Computed values

CsCl-type RuSi by PBE → compression modulus 255 GPa
BaInO2I (space group Cmcm) by PBEsol → compression modulus 34 GPa
AsP (space group No. 36) by rev-vdW-DF2 → compression modulus 34 GPa
P2PbZn2 (space group No. 115) by PBE → compression modulus 66 GPa
BN (space group No. 187), initialized in the P-6m2 phase by rev-vdW-DF2 → compression modulus 140 GPa [observed: BN (cubic, F-43m): bulk modulus 369 GPa]
RuCu2Al6 (space group I4/mmm) by PET-OMAD-S (machine-learned potential) → compression modulus 108 GPa
AsIn2Sb (space group No. 115) by PET-OMat-S (machine-learned potential) → compression modulus 44 GPa
Nb4SiV (space group No. 124) by MACE-MPA-0 (machine-learned potential) → compression modulus 152 GPa
Cu by MEAM (force field) → compression modulus 142 GPa [observed: bulk modulus 133 GPa (typical textbook value)]
γ′-Co4N, in the Mn4N lattice by PET-OMat-S (machine-learned potential) → compression modulus 194 GPa
GaP, pressurized to 4 GPa by PBEsol → compression modulus 102 GPa [observed: GaP (cubic, F-43m) at ambient pressure: bulk modulus 89 GPa]
Li4AuCuSb2 (space group R3m) by PET-OMat-S (machine-learned potential) → compression modulus 54 GPa
B2 CoFe (space group Pm-3m) by PBE → compression modulus 192 GPa [observed: bulk modulus 188 GPa (300 K)]
Al3LuO6 (space group No. 146) by r²SCAN → compression modulus 210 GPa
BrCl3Na4 (space group No. 139) by PBE → compression modulus 23 GPa
L12 YPd3 (space group Pm-3m) by PBEsol → compression modulus 147 GPa
NiP2Zr (space group No. 129) by PBE → compression modulus 154 GPa
InN3Sc2 (space group No. 139), in the YSc2N3 lattice by PET-MAD-S 1.6 (machine-learned potential) → compression modulus 153 GPa
O6SiSnZn2 (space group No. 146) by rigid-ion Morse (force field) → compression modulus 159 GPa
LaMg4NaP4 (space group No. 10) by PET-OMat-S+D3(BJ) (machine-learned potential) → compression modulus 58 GPa
HfPtSi (space group F-43m) by PBEsol → compression modulus 177 GPa
La2NP (space group No. 123) by optB88-vdW → compression modulus 84 GPa
Ni3RuSi8 (space group No. 65) by MACE-MPA-0 (machine-learned potential) → compression modulus 160 GPa
B2CoCr2Mn (space group No. 8) by PET-OMat-S (machine-learned potential) → compression modulus 252 GPa
rhombohedral Bi2Se3 (space group R-3m) by GFN1-xTB (tight binding) → compression modulus 44 GPa [observed: bulk modulus 32.9 GPa (powder, equation-of-state fit)]
Fe2Mn (space group No. 164) by LDA → compression modulus 340 GPa
GaGeHSr (space group No. 156) by PET-OMat-S+D3(BJ) (machine-learned potential) → compression modulus 53 GPa
PtZn2 (space group No. 225) by PBEsol → compression modulus 123 GPa
Mg2SnGeO6 (space group R3) by rigid-ion Morse (force field) → compression modulus 203 GPa
Co3Cu (space group No. 65) by PET-OMat-S (machine-learned potential) → compression modulus 184 GPa
Ga2InN3 (space group P-3m1) by PBEsol → compression modulus 209 GPa
WZ AlAs by PBE → compression modulus 67 GPa [observed: AlAs (zincblende, F-43m): bulk modulus 77 GPa]